rock-salt GaTe in Fm-3m, No. 225
functional: PET-OMAD-S (machine-learned potential)
V/N: 24.3 Å3/atom
experiment: GaTe (C2/m): volume = 29.94 Å³/atom (diffraction)

cubic ZnNaRb2F6 in Fm-3m, No. 225
functional: HSE06 hybrid DFT
remark: doubtful: the average over energy may be far from the value at the Fermi level itself, and can even change the other way
density of states N(E) averaged over approximately E_F ± 0.2 eV: 0.806 states/eV per atom

K5AuO2Se in P4/mmm, on the lattice of K5AuO2Te
functional: HSE06 hybrid DFT
calculated band gap: 2.62 eV

Ca4Ir3RhAg2 in Cm
functional: r²SCAN+SOC
ΔH_f: -0.34 eV atom⁻¹

AuBiOTe in Cmme, at 4.5 GPa
functional: PBEsol+D3(BJ)
calculated band gap: 0.00 eV

tetragonal InLiS2 in I41/amd, No. 141
functional: SevenNet-l3i5 (machine-learned potential)
V/N: 19.4 Å3/atom
experiment: InLiS2 (Pna21): volume = 22.43 Å³/atom (diffraction)

orthorhombic KRb2CsH4 in Cmmm, No. 65
functional: HSE06 hybrid DFT
ΔH_f: -0.18 eV atom⁻¹

Heusler Fe2MnSi, +1.5% uniaxial strain along [001], other dimensions held
functional: r²SCAN+SOC
density of states N(E) averaged over approximately E_F ± 0.2 eV: 0.851 states/eV per atom
maximum local spin moment: 2.866 μB
max. abs. orbital moment on a single atom: 0.020 μB

tetragonal NiRhLu2 in P4/mmm, No. 123
functional: MS-PBEl
average v_F: 5.635 10⁵ m/s

tetragonal Ta2Si3C4Ge in I-4m2, No. 119, -3% biaxial strain in the (110) plane
functional: HSE06 hybrid DFT
V/N: 13.2 Å3/atom

monoclinic Pt2ZrS2Se4 in C2/m, No. 12
functional: rev-vdW-DF2
reciprocal of the direction-averaged inverse hole effective mass: 0.484 mₑ

AgBiSBr2 in Cmcm
functional: TM
remark: doubtful: it includes the strain energy of another functional's geometry
ΔH_f: -0.60 eV atom⁻¹